AgInSe$_{2}$ in P3m1 / GGA-PBEsol (remark: without LO-TO splitting) / top zone-centre optical mode 212 cm⁻¹ [measured: AgInSe2 (I-42d): highest zone-centre phonon = 219 cm⁻¹ (single crystal, polarised far-infrared reflectivity at room temperature)]
In3Ga2AsSb4 in Imm2 / GGA-PBEsol / volume 30.9 Å^3/atom
FeNiSe in P-3m1 / rSCAN / net magnetization 1.16 Bohr magnetons per atom
Li$_{2}$BaCd$_{2}$Ge$_{2}$ in R-3m, -1% uniaxial strain along [1-100] / CHGNet 0.3.0 (machine-learned potential) / E(ε) − E(0) 0.142 meV/atom / uniaxial stress (tension positive) -0.145 GPa
SiO$_{2}$ in P6$_{3}$22, -2% uniaxial strain along [1-100] / SCAN / CBM effective mass 0.57 m_0 [measured: SiO2 (amorphous): electron mass = 0.5 m_e (film, tunnelling effective mass, thermally grown thin oxide, Fowler-Nordheim tunnelling)]
W3MoO12 in I4mm, -1% biaxial strain in the (110) plane / r2SCAN meta-GGA / E(ε) − E(0) 2.395 meV/atom / ⟨σ$_{∥}$⟩ (tension positive) -2.451 GPa
M-type LuTaO$_{4}$, +1% biaxial strain in the (100) plane / HSE06 hybrid DFT / calculated band gap 5.68 eV
W$_{3}$Ge$_{4}$ in I4/mmm / PET-OMAD-S (machine-learned potential) / G$_{VRH}$ 130.3 GPa / polycrystalline Young's modulus (Hill) 321.1 GPa / elastic stiffness coefficient c$_{11}$ 314.2 GPa / elastic stiffness coefficient c$_{12}$ 163.0 GPa / elastic stiffness coefficient c$_{13}$ 124.7 GPa / elastic stiffness coefficient c$_{33}$ 347.9 GPa